First-principles data

formula; symmetry; method; remark; theoretical bandgap energy [eV]; experiment
Rb2GdScO4; P2/c, monoclinic; DFT-HSE06; -; 4.8; -
KBa6GdZr2Ti6O24; Cm; DFT-r2SCAN; -; 2.8; -
Co3RuPd2; P21/m, monoclinic; DFT-r2SCAN; -; 0.0; -
Ti3Te2O12; P312; DFT-HSE06; -; 3.7; -
KLaTeSe; R3m, rhombohedral; DFT-HSE06; -; 2.4; -
Lu7HfW11SbO48; P1, triclinic; DFT-HSE06; -; 5.0; -
Be2TeS; Pna21, orthorhombic; DFT-HSE06; -; 3.6; -
AlSiCN; Pmm2, orthorhombic; DFT-r2SCAN; -; 1.8; -
Mg4CdO5; I4/m, tetragonal; DFT-HSE06; -; 4.0; -
Mg2ZnS3; Cc; r²SCAN+rVV10; -; 3.6; -
La2BiSe; R-3m; r²SCAN+rVV10; -; 0.0; -
LaPtSb; F-43m, cubic; DFT-HSE06; -; 0.8; -
Sm5Pt2Sb; I4/mcm; DFT-r2SCAN; 4f levels left out; 0.0; -
SrAl2O4; Fd-3m, cubic; DFT-HSE06; -; 5.0; SrAl2O4 (P21): optical gap = 6.5 eV (onset of fundamental absorption in VUV spectra)
ThP2O7; P212121, orthorhombic; DFT-HSE06; -; 7.2; -
BiAlSnO6; P42nm, tetragonal; DFT-HSE06; -; 2.0; -